DFT results

| Crystal | Symmetry | Case | Method | Remark | Top optical phonon [cm⁻¹] | lab value |
|---|---|---|---|---|---|---|
| AgGaSTe | I2_12_12_1 | - | PBEsol | without LO-TO splitting | 312 | - |
| cobalt nickel magnesium nitride (Co2NiMgN) | P4/mmm | - | r²SCAN | without LO-TO splitting | 603 | - |
| GaAl5PAs5 | P3m1 | - | r²SCAN | without LO-TO splitting | 443 | - |
| calcium thallium iodide (CaTl2I4) | C2/m | at 1 GPa | r²SCAN | without LO-TO splitting | 186 | - |
| Hf2SiN | P6_3/mmc | - | HSE06 | without LO-TO splitting | 535 | - |
| AuAg4 intermetallic | I4/m | - | r²SCAN | without LO-TO splitting | 147 | - |
| V5Pd | Cmmm | -0.75% uniaxial strain along [001] | PBEsol | without LO-TO splitting | 292 | - |
| Cd5S2Se2Te | R3m | - | PBEsol | without LO-TO splitting | 227 | - |
| lithium cobalt oxide (Li3CoO4) | Cmmm | on the lattice of Li3IrO4 | SevenNet-l3i5 (machine-learned potential) | without LO-TO splitting | 628 | - |
| PtCl2Br2 | P2/m | - | HSE06+D3(BJ) | doubtful; without LO-TO splitting | 348 | - |
| GaAl4N5 | I4/m | +0.5% uniaxial strain along [001] | r²SCAN | without LO-TO splitting | 720 | - |
| Pd3AgCu2 intermetallic | P4/mmm | - | HSE06 | without LO-TO splitting | 205 | - |
| In4GaP4As | I-4m2 | - | GFN1-xTB (tight binding) | without LO-TO splitting | 362 | - |
| magnesium manganese mercury telluride (MgMn2Hg2Te5) | Imm2 | - | MACE-MPA-0 (machine-learned potential) | not the ground state; without LO-TO splitting | 240 | - |
| Cs2TiF4Cl2 | C2/m | +0.8% biaxial strain in the (001) plane | PBEsol | without LO-TO splitting | 586 | - |
| SiO2 | Ibam | -3.6% uniaxial strain along [100], other dimensions held | r²SCAN | without LO-TO splitting | 1235 | unstrained SiO2 (P42/mnm): highest zone-centre phonon 966.2 cm⁻¹ (Raman) |